Computed values

DFT (LDA) run on RbYS2 in P63/mmc, +2.25% biaxial strain in the (10-10) plane finished: atomic volume = 26.2 Å^3/atom [experimental value: unstrained RbYS2 (R-3m): volume 26.95 Å³/atom (302 K, diffraction)]
TM run on InPS4 in I-4, +0.5% uniaxial strain along [001] finished: atomic volume = 23.6 Å^3/atom [experimental value: unstrained InPS4 (I-4): volume 23.87 Å³/atom (diffraction)]
AM05 run on Nb2VCN2 in Amm2 finished: atomic volume = 10.1 Å^3/atom
vdW-DF-cx run on YScCu2Ga2 in P-3m1, at 3 GPa finished: atomic volume = 17.0 Å^3/atom
HSE06+D3(BJ) run on Pt3STe3Se2 in R3 finished: atomic volume = 20.4 Å^3/atom
DFT-HSE06 run on Mn5SbAs4 in Immm finished: atomic volume = 19.4 Å^3/atom
CHGNet 0.3.0 (machine-learned potential) run on TiAu5 in Cmmm finished: atomic volume = 17.7 Å^3/atom
PET-OMAD-S (machine-learned potential) run on LuNiSiN in P4/nmm finished: atomic volume = 12.8 Å^3/atom
OFR2 run on RuRh3Al4 in P4/mmm finished: atomic volume = 13.1 Å^3/atom
r2SCAN+rVV10 run on Sr3Mn2O8 in R-3m finished: atomic volume = 13.5 Å^3/atom
DFT-PBEsol run on α-BiFeO3, -1% biaxial strain in the (0001) plane finished: atomic volume = 12.0 Å^3/atom [experimental value: unstrained BiFeO3 (R3c): volume 12.48 Å³/atom (diffraction)]
r2SCAN+D3(BJ) run on antiperovskite Ca3SnO finished: atomic volume = 22.0 Å^3/atom [experimental value: volume 22.59 Å³/atom (diffraction)]